Calculated properties

- PtGeSi (No. 129): HSE06 calculated E_gap 0.00 eV
- HfZrS3Te (P3m1), +0.75% biaxial strain in the (0001) plane: r2SCAN+D3(BJ) lowest Γ-point phonon frequency excluding acoustic modes (imaginary reported as negative) 24.71 cm⁻¹
- sodium aluminate (No. 122), lattice fixed to that of NaGaO2: optB88-vdW calculated min. direct gap 3.949 eV
- Ti2VSi2Ge (No. 65): PBEsol+DMFT largest lasting magnetic moment of any d shell in the paramagnetic regime 0.255 μ_B, largest unscreened (instantaneous) d-shell local moment 1.843 μ_B, quasiparticle mass enhancement 1.203
- Hf3S2Se3Te (No. 156), ε_biax = -2.4% in the (0001) plane: rVV10 N(E) within ~0.2 eV of E_F 0.195 states/eV per atom, elastic strain energy 10.55 meV/atom, half-trace of the in-plane stress tensor (compression negative) -2.940 GPa
- RbK2ReO4 (No. 82), pressurized to 10 GPa: TASK calculated E_gap 3.07 eV
- Sr2MnSnO6 (No. 87): DD-r2SCANH net spin moment 0.30 μ_B/atom
- WCo2Ni (No. 123): PBEsol average electron speed at the Fermi level 2.374 10⁵ m/s, G_VRH 149.9 GPa, Young's modulus (Voigt–Reuss–Hill average) 385.0 GPa, c11 445.2 GPa, c12 208.6 GPa, c13 231.7 GPa
- ZnSnSe3 (No. 148): SevenNet-0 (machine-learned potential) ΔE_f -0.42 eV/atom
- La2W4SiGe3C2 (No. 107): PBEsol N(E) within ~0.4 eV of E_F 0.456 states/eV per atom
- ZnNiP (No. 216): PBEsol ρ(300 K) 16.2 uOhm cm
- Sb2SiO5 (Cmc21): PBEsol average electron effective mass 0.40 m0
- InAl3PAs3 (No. 25): r2SCAN+D3(BJ)-ATM calculated E_gap 1.59 eV
- Ba2Mg2P2O (I4/mmm): r²SCAN average electron effective mass 0.25 m0
- SrMgTl2Cl6 (No. 148): MACE-MPA-0 (machine-learned potential) (remark: without LO-TO splitting) highest optical phonon frequency at Γ 238 cm⁻¹
- Al3Y (No. 221), lattice fixed to that of Mg3Y: PBEsol lowest Γ-point phonon frequency excluding acoustic modes (imaginary reported as negative) 75.56 cm⁻¹
- indium selenoiodide (No. 12): rVV10 average volume per atom 34.9 A^3/atom [observed: InSeI (I41/a): volume 36.45 Å³/atom (diffraction)]
- Ta2NbVS8 (Pmm2): r2SCAN+D3(BJ) average volume per atom 19.2 A^3/atom
- Y4Ga2O (I4/mmm): PBEsol (remark: doubtful: the average over energy may be far from the value at the Fermi level itself, and can even change the other way) N(E) within ~0.2 eV of E_F 0.521 states/eV per atom
- Cs2SrMnBr6 (No. 164): PBEsol ΔE_f -1.72 eV/atom
- GeSbTe3 (P21/m), at 2 GPa: HSE06 (remark: doubtful) N(E) within ~0.2 eV of E_F 0.467 states/eV per atom
- Ag3Co (No. 139): PET-OMat-S (machine-learned potential) (remark: not the ground state) c44 40.66 GPa, Poisson's ratio ν_H in the Hill approximation 0.375, isotropic aggregate V_P 3.661 km/s, speed of sound (shear waves, polycrystal) 1.635 km/s, Debye characteristic temperature from elastic data 216.5 K
- Cd3BiI3 (Pm): HSE06 average volume per atom 44.2 A^3/atom
- carbon (No. 227): PET-OMAD-S (machine-learned potential) average volume per atom 5.6 A^3/atom [observed: volume 5.67 Å³/atom (303 K, diffraction)]
- CsRbSF6 (No. 156): PET-MAD-S 1.6 (machine-learned potential) average volume per atom 17.2 A^3/atom
- Mg4Zn3In (P4/mmm): HSE06 (remark: without LO-TO splitting) highest optical phonon frequency at Γ 267 cm⁻¹
- BiSe (Fm-3m): r2SCAN+SOC N(E) within ~0.2 eV of E_F 0.510 states/eV per atom
- Sn3SeS5 (No. 146), -2.25% strain applied along the [11-20] axis: r2SCAN+D3(BJ) lowest Γ-point phonon frequency excluding acoustic modes (imaginary reported as negative) 73.01 cm⁻¹
- HgZnS2 (No. 33): PBEsol average electron effective mass 0.08 m0
- LaAuPdGe2 (No. 119): PBEsol N(E) within ~0.2 eV of E_F 0.376 states/eV per atom, G_VRH 42.63 GPa, Young's modulus (Voigt–Reuss–Hill average) 113.5 GPa, c11 170.1 GPa, c12 58.08 GPa, c13 97.61 GPa
- BaCa2S3 (No. 71): GW (G0W0@r2SCAN) calculated E_gap 4.03 eV
- molybdenum trisulfide (No. 74): r²SCAN N(E) within ~0.2 eV of E_F 0.678 states/eV per atom